Simulation summary

1. monoclinic V2F5 [#15]: r2SCAN+U V/N 12.1 Å3/atom
2. rhombohedral MgV(OH)6 [#146]: r2SCAN+U+rVV10 V/N 7.5 Å3/atom
3. triclinic K5Ag3F12 [#2]: r2SCAN V/N 16.7 Å3/atom
4. rhombohedral Gd2UO3N2 [#166]: r2SCAN V/N 13.4 Å3/atom
5. tetragonal Sm2Rh2Cd [#127]: r2SCAN V/N 21.8 Å3/atom
6. tetragonal TlAgI2 [#140]: r2SCAN+rVV10 V/N 32.9 Å3/atom; vs expt.: volume = 33.30 Å³/atom (diffraction)
7. hexagonal LaI [#187]: r2SCAN+rVV10 V/N 33.6 Å3/atom; vs expt.: LaI (P63/mmc): volume = 32.46 Å³/atom (diffraction)
8. orthorhombic RbCoO2 [#46]: r2SCAN+U V/N 16.7 Å3/atom
9. cubic TiV2Mn [#216]: PBE V/N 13.3 Å3/atom
10. monoclinic Ni11Be7P2 [#12]: r2SCAN V/N 9.3 Å3/atom
11. Ca3Ir4Ge4 [I-43m]: r2SCAN V/N 19.8 Å3/atom
12. triclinic SrPb2(PF6)F5 [#1]: r2SCAN+rVV10 V/N 14.3 Å3/atom
13. monoclinic TlAgAsTe2 [#14]: r2SCAN+rVV10 V/N 29.6 Å3/atom
14. monoclinic LuHfHO3 [#4]: r2SCAN V/N 11.9 Å3/atom
15. RhPd2Zn3 [P4/mmm], no spin: r2SCAN V/N 13.7 Å3/atom
16. KPdO2(NO3) [P3]: r2SCAN+rVV10 V/N 13.5 Å3/atom